First-principles data

At the HSE level, Au2VZr5 (P-4m2, No. 115) (remark: not the ground state; without LO-TO splitting) shows a highest-frequency Γ mode without LO–TO splitting of 240 1/cm. At the PET-MAD-S 1.6+D3(BJ) (machine-learned potential) level, orthorhombic SiS2 ([100] axis strained uniaxially by +3%) (remark: without LO-TO splitting) shows a highest-frequency Γ mode without LO–TO splitting of 627 1/cm. When unstrained SiS2 (bulk chain structure of edge-sharing tetrahedra, Ibam) is measured, the highest zone-centre phonon is 630 cm⁻¹ (Raman). At the HSE level, AlRuSr2O6 (Fm-3m, No. 225) (+1.5% biaxial strain parallel to (001), zero out-of-plane strain) (remark: not the ground state; without LO-TO splitting) shows a highest-frequency Γ mode without LO–TO splitting of 808 1/cm. At the GGA-PBEsol level, K2VBr3F (Immm) (on the lattice of K2VCl3F) (remark: without LO-TO splitting) shows a highest-frequency Γ mode without LO–TO splitting of 404 1/cm. At the r²SCAN level, Cd2SnCs2Te4 (C2/m, No. 12) (remark: without LO-TO splitting) shows a highest-frequency Γ mode without LO–TO splitting of 160 1/cm. According to r²SCAN, Hg4SSe2Te (P-4m2, No. 115) (fixed Cd4SSe2Te cell) (remark: without LO-TO splitting) has a highest-frequency Γ mode without LO–TO splitting of 226 1/cm. According to DFT-LDA, W3Nb (Fm-3m, No. 225) (remark: without LO-TO splitting) has a highest-frequency Γ mode without LO–TO splitting of 247 1/cm. According to LDA+SOC, TaO (R-3m, No. 166) (remark: without LO-TO splitting) has a highest-frequency Γ mode without LO–TO splitting of 346 1/cm. At the MACE-MPA-0 (machine-learned potential) level, Zn3PdRh2 (P4/mmm, No. 123) (remark: without LO-TO splitting) shows a highest-frequency Γ mode without LO–TO splitting of 193 1/cm. At the GGA-PBEsol level, TiAg2K2Se4 (C222, No. 21) (remark: without LO-TO splitting) shows a highest-frequency Γ mode without LO–TO splitting of 324 1/cm. According to MACE-MPA-0+D3(BJ) (machine-learned potential), PtKO6I (P312, No. 149) (remark: without LO-TO splitting) has a highest-frequency Γ mode without LO–TO splitting of 596 1/cm. At the HSE level, ThTeF2 (Pmmn, No. 59) ([001] axis strained uniaxially by -0.8%) (remark: without LO-TO splitting) shows a highest-frequency Γ mode without LO–TO splitting of 385 1/cm. At the GGA-PBEsol level, Sc6As2PSe3 (C2/m, No. 12) ([100] axis strained uniaxially by +1.2%) (remark: without LO-TO splitting) shows a highest-frequency Γ mode without LO–TO splitting of 311 1/cm. At the rev-vdW-DF2 level, PbOsNbLi (F-43m, No. 216) (remark: without LO-TO splitting) shows a highest-frequency Γ mode without LO–TO splitting of 370 1/cm. At the GGA-PBEsol level, Sr2ZnCd3Al2Si2 (C2) (remark: without LO-TO splitting) shows a highest-frequency Γ mode without LO–TO splitting of 385 1/cm. According to PET-OMAD-S (machine-learned potential), YCsSe2 (R-3m, No. 166) (remark: without LO-TO splitting) has a highest-frequency Γ mode without LO–TO splitting of 207 1/cm. At the SevenNet-l3i5 (machine-learned potential) level, Cd2Mg2KAs3 (R-3m, No. 166) (remark: without LO-TO splitting) shows a highest-frequency Γ mode without LO–TO splitting of 294 1/cm. According to PET-OMAD-S (machine-learned potential), Pd2Ti (I4/mmm, No. 139) (remark: without LO-TO splitting) has a highest-frequency Γ mode without LO–TO splitting of 211 1/cm. According to PET-MAD-S 1.6 (machine-learned potential), Cs2TiSe3 (Cmcm) (-1% biaxial strain in the (010) plane) (remark: without LO-TO splitting) has a highest-frequency Γ mode without LO–TO splitting of 348 1/cm. At the DFT-LDA level, TeAsBr (P63mc, No. 186) (remark: without LO-TO splitting) shows a highest-frequency Γ mode without LO–TO splitting of 243 1/cm. At the r²SCAN level, Pd2AuZn3 (P4/mmm) (+0.5% biaxial strain in the (001) plane) (remark: without LO-TO splitting) shows a highest-frequency Γ mode without LO–TO splitting of 195 1/cm. According to HSE, CoPdSn2 (P-3m1) (remark: without LO-TO splitting) has a highest-frequency Γ mode without LO–TO splitting of 239 1/cm. According to GGA-PBEsol, Ga2ZnSeSTe2 (P1, No. 1) (-3% biaxial strain parallel to (100), zero out-of-plane strain) (remark: without LO-TO splitting) has a highest-frequency Γ mode without LO–TO splitting of 336 1/cm. At the GGA-PBEsol level, NaClF6 (R-3) (remark: without LO-TO splitting) shows a highest-frequency Γ mode without LO–TO splitting of 587 1/cm.